DFT results

| Formula | Space group | Case | Functional | Remark | Result | expt. |
|---|---|---|---|---|---|---|
| ordered Sc0.5Ga0.5N | Imma, no. 74 | - | WC | doubtful: it includes the strain energy of another functional's geometry | energy relative to the R-3m ordering 27.03 meV per atom | - |
| O3-sodium cobalt oxide | - | - | DFT-PBEsol | - | cell length a 2.890 Å; lattice parameter c 15.38 Å; calculated density 5.100 g/cm^3; mean nearest-neighbour distance 2.023 Å; shortest interatomic distance involving Co 1.925 Å | a = 2.886, c = 15.587 Å (O3-type layered, 300 K, hexagonal setting, synchrotron powder XRD) |
| ordered MoS0.5Se1.5 | P-6m2, no. 187 | - | DFT (LDA) | doubtful: it includes the strain energy of another functional's geometry | enthalpy of formation -0.81 eV/atom | - |
| Ag1 Li1 N2 O4 | Cm, no. 8 | - | SevenNet-l3i5+D3(BJ) (machine-learned potential) | - | average volume per atom 11.4 Å3/atom | - |
| Hf1 La1 Li1 O6 Zr1 | I-4, no. 82 | - | HSE06@PBE | - | theoretical VBM–CBM gap 5.77 eV | - |
| Ba4Mg3Fe2As6 | Cmcm | - | DFT-PBE | - | magnetic moment per atom 0.01 μ_B/atom | - |
| selenium | P3121, no. 152 | +3% (0001) biaxial strain | PBEsol+D3(BJ) | - | lowest ω_opt(Γ) (< 0 if imaginary) 136.9 cm^-1 | - |
| Al5 N6 Sc1 | R3, no. 146 | +3% (11-20) biaxial strain | PET-OMAD-S (machine-learned potential) | - | E(ε) − E(0) 18.17 meV per atom; average in-plane stress (tensile positive) 8.732 GPa | - |
| orthorhombic silicon diselenide | - | -1.5% (100) biaxial strain | DFT (LDA) | doubtful: it relaxed to a cell whose proportions differ from the given one's by over 8%; without LO-TO splitting | highest-frequency Γ mode without LO–TO splitting 511 cm^-1 | unstrained SiSe2 (bulk chain structure of edge-sharing tetrahedra, Ibam): highest zone-centre phonon 515 cm⁻¹ (Raman) |
| ordered CoGa0.5Al0.5 | P4/mmm, no. 123 | - | PET-MAD-S 1.6 (machine-learned potential) | without LO-TO splitting | highest-frequency Γ mode without LO–TO splitting 387 cm^-1 | - |
| Au2Cu2SnSb | I4mm | - | PET-OMat-S (machine-learned potential) | - | enthalpy of formation -0.07 eV/atom | - |
| delafossite ScCuO2 | R-3m, no. 166 | - | CHGNet 0.3.0 (machine-learned potential) | - | average volume per atom 13.0 Å3/atom | volume 12.75 Å³/atom (diffraction) |
| zinc silicon nitride | R3m, no. 160 | - | GW (G0W0 from PBE) | - | theoretical Eg^dir 1.973 eV | - |
| scandium tantalate | P21/c, no. 14 | - | RPBE | - | effective mass of electrons 1.44 m₀ | - |
| zinc-blende Si0.5Ge0.5 | - | - | MACE-MPA-0 (machine-learned potential) | - | average volume per atom 21.7 Å3/atom | - |
| wurtzite cadmium telluride | P63mc, no. 186 | - | PBE+D3(BJ) | doubtful: it includes the strain energy of another functional's geometry | enthalpy of formation -0.33 eV/atom | CdTe (F-43m): formation enthalpy -92.5 kJ/mol (single crystal, 298 K) |